Task: estimate the PBEsol result for rhombohedral potassium lanthanum sulfide (KLaS2) (No. 166) (+4.5% (0001) biaxial strain).
Answer: calculated bandgap 2.67 eV
In experiments on KLaS2 (R-3m), the band gap is 3.82 eV (doped, band edge in photoluminescence excitation).